Calculated properties

r2SCAN run on TiPdS₂ (space group P6̄m2) finished: formation energy per atom = -1.0 eV per atom
r2SCAN run on Hf₃ZrGa₂C₂ (space group P3m1) finished: electron-phonon resistivity at 300 K = 21 μΩ-cm
N12 run on KLiO (space group Cmce), under +0.75% shear between [100] and [010] finished: mean electronic dielectric constant ε_∞ = 2.965, orientationally averaged refractive index in the long-wavelength limit = 1.722
PET-MAD-S 1.6 (machine-learned potential) run on Cs₂Na₃H₅ (space group C2/m) finished: atomic volume = 20 Å^3/atom
r2SCAN run on Ba₂Al₇Ge (space group P4̄m2) finished: atomic volume = 24 Å^3/atom
HISS run on W₂IrCu (space group Cmmm) finished: density of states N(E) averaged over approximately E_F ± 0.2 eV = 0.415 states/eV per atom
PET-MAD-S 1.6 (machine-learned potential) run on Mg7Ga (space group Fm-3m) finished: frequency of the lowest Γ-point optical mode (negative values denote imaginary frequencies) = 93.51 cm^-1
PBEsol run on SrCa₃Ge₄ (space group Cm), -1% [100] uniaxial strain finished: atomic volume = 25 Å^3/atom
MACE-MPA-0+D3(BJ) (machine-learned potential) run on IBrCl₂ (space group P1̄), at p = 4 GPa finished: frequency of the lowest Γ-point optical mode (negative values denote imaginary frequencies) = 54.89 cm^-1
PBEsol run on YScAs (space group P4/nmm) finished: electron-phonon resistivity at 300 K = 41 μΩ-cm
r2SCAN run on In2Al2P3As (space group P-4m2), +1.5% uniaxial strain along [110] finished: E_strain = 1.240 meV per atom, uniaxial stress (tension positive) = 1.143 GPa
HSE03 run on L12 ZrRh3 (space group Pm-3m), +3.6% biaxial strain in the (111) plane, other dimensions held finished: frequency of the lowest Γ-point optical mode (negative values denote imaginary frequencies) = 127.9 cm^-1
r2SCAN run on GaPbIO₆ (space group P312) finished: atomic volume = 14 Å^3/atom
PET-OMat-S (machine-learned potential) run on silver diphosphide (space group P2₁/c) finished: lattice thermal conductivity at room temperature, averaged over x, y and z = 0.897 W/m·K, lattice thermal conductivity (κ_xx + κ_yy + κ_zz)/3 at room temperature with one isotope per element = 0.897 W/m·K [lab value: thermal conductivity = 1.2 W/(m K) (polycrystal, 295 K, less the electrons' part, lattice part of the measured thermal conductivity)]
HISS+SOC run on Pt₃Al (space group Pm3̄m), +1.6% (110) biaxial strain finished: atomic volume = 15 Å^3/atom
r2SCAN run on BaSrPt₂O₆ (space group Amm2) (remark: doubtful) finished: low-frequency dielectric constant = 13
LDA run on InGa₃N₃Sb (space group Pm) (remark: doubtful: it includes the strain energy of another functional's geometry) finished: formation energy per atom = -0.1 eV per atom
HSE06 run on RbAgH₂Br₄ (space group I222) finished: calculated E_g = 4.3 eV
mBEEF run on Ga₇P₄Sb₃ (space group R3m), in the Ga₇P₄As₃ lattice (remark: doubtful: the gap is so narrow that the bands may be crossed or inverted) finished: calculated lowest direct band-gap energy E_dir = 0.133 eV
PBEsol run on MgRh₂In (space group P4/mmm) finished: atomic volume = 15 Å^3/atom
PET-MAD-S 1.6 (machine-learned potential) run on CaInSiH (space group P3m1) finished: C44 = 29.37 GPa, ν_VRH = 0.244, polycrystalline P-wave velocity = 4.944 km/s, S-wave velocity of the polycrystalline material = 2.877 km/s, Debye characteristic temperature from elastic data = 350.6 K
MACE-MPA-0 (machine-learned potential) run on In2PSb (space group R3m) finished: polycrystalline shear modulus in the Voigt-Reuss-Hill approximation = 18.27 GPa, Young's modulus E in the Hill approximation = 48.64 GPa, C11 = 80.55 GPa, C12 = 36.45 GPa, C13 = 30.98 GPa, C33 = 74.40 GPa
PBEsol run on Zr₂CoNi (space group P2₁/m) finished: Debye characteristic temperature from elastic data = 290.1 K
CHGNet 0.3.0 (machine-learned potential) run on Ti5Ru (space group Cmmm), +1% uniaxial strain along [100] (remark: doubtful: it relaxed to a cell whose proportions differ from the given one's by over 8%) finished: atomic volume = 16 Å^3/atom
r2SCAN run on HfNbTi₂N₄ (space group Cmmm) finished: density of states N(E) averaged over approximately E_F ± 0.2 eV = 0.416 states/eV per atom
r2SCAN run on AgIn₂Sn (space group Cm) finished: average v_F = 9.822 10⁵ m/s, directionally averaged bare plasma frequency = 8.696 eV, bulk resistivity × MFP, directional mean = 8.499 10⁻¹⁶ Ω m²
MACE-MPA-0 (machine-learned potential) run on silver indium telluride (space group R3m) (remark: without LO-TO splitting) finished: highest phonon wavenumber at q = 0 (without LO–TO splitting) = 173 cm^-1 [lab value: AgInTe2 (I-42d): highest zone-centre phonon = 168 cm⁻¹ (far-infrared reflectivity)]
HSE06 run on LiGeP (space group R3m) finished: formation energy per atom = -0.2 eV per atom
PBEsol run on Hf2TiGeO8 (space group Cmm2) finished: frequency of the lowest Γ-point optical mode (negative values denote imaginary frequencies) = 76.42 cm^-1, lattice thermal conductivity at room temperature, averaged over x, y and z = 6.091 W/m·K, lattice thermal conductivity (κ_xx + κ_yy + κ_zz)/3 at room temperature with one isotope per element = 6.111 W/m·K
PBEsol run on BaCa4Te5 (space group C2/m), -3% biaxial strain in the (001) plane finished: calculated E_g = 1.1 eV
r2SCAN run on Rb2SiP2 (space group Ibam) finished: hole eff. mass (directional harmonic avg.) = 0.884 m0
BEEF-vdW run on Mn2Al2Ge (space group P-3m1) finished: density of states N(E) averaged over approximately E_F ± 0.2 eV = 0.600 states/eV per atom, spin polarization near the Fermi level = 5.65 %, largest atomic spin magnetic moment = 2.073 μB